compound & symmetry & method & remark & magnetic moment [μ_B/atom] & experiment \\
\hline
CdZn3Se4 & P-43m & DFT (r2SCAN) & - & 0.00 & - \\
CsRhPtPb2 & C2/m, monoclinic & DFT (PBE) & - & 0.00 & - \\
Ba2Cu7S6 & Amm2 & DFT (r2SCAN) & - & 0.00 & - \\
BePtF$_{6}$ & R$\bar{3}$, No. 148 & DFT (r2SCAN) & - & 0.00 & - \\
Na3TaI2F6 & P-1 & r2SCAN+rVV10 & - & 0.00 & - \\
SrMo$_{2}$N$_{3}$ & Cmmm, No. 65 & r2SCAN+rVV10 & the magnetic order is undecided & 0.00 & - \\
calcium amide & I4$_{1}$/amd, No. 141 & DFT (r2SCAN) & - & 0.00 & - \\
Chevrel-phase TlMo$_{6}$Se$_{8}$ & - & DFT (r2SCAN) & - & 0.00 & - \\
Ba$_{2}$RhPt & P$\bar{3}$m1, No. 164 & DFT (r2SCAN) & - & 0.00 & - \\
Sr$_{2}$LaCu$_{4}$ & R$\bar{3}$m, No. 166 & DFT (r2SCAN) & - & 0.00 & - \\
EuZn$_{2}$P$_{2}$ & P$\bar{3}$m1, No. 164 & DFT (r2SCAN) & the magnetic order is undecided & 1.40 & saturation moment per atom 1.4 μB (trigonal anti-La2O3 (CaAl2Si2) type, single crystal, in a saturating field, magnetisation versus field) \\
Hf9Pb4C6 & R-3m & r2SCAN+rVV10 & - & 0.00 & - \\